rev-vdW-DF2 predicts that Sn(Te) in β-TeO3 (substituted fraction x = 1/8) has a calculated maximum bandgap in the neighbourhood of the Fermi energy of 1.397 eV and a calculated occupied-unoccupied gap of 0.000 eV. As measured, undoped TeO3 (VF3-type rhombohedral (phase I, beta-TeO3), R-3c) has a band gap of 3.25 eV (powder).

HSE06 gives InGaAl2N4 [P-42c] a calculated maximum bandgap in the neighbourhood of the Fermi energy of 3.337 eV and a calculated occupied-unoccupied gap of 3.337 eV.

DD-RSH-CAM gives Lu2V2SeO7 [P1] (close pair) a calculated maximum bandgap in the neighbourhood of the Fermi energy of 3.259 eV, a calculated occupied-unoccupied gap of 3.259 eV, a total spin moment per cell of 2 μ_B and a maximum spin magnetic moment on a single atom of 0.831 μ_B.

DD-RSH-CAM predicts that In(Ga) in ordered Ga0.25Al0.75As0.75Sb0.25 [No. 38] (doped with 25% indium) has a calculated maximum bandgap in the neighbourhood of the Fermi energy of 1.084 eV and a calculated occupied-unoccupied gap of 1.084 eV.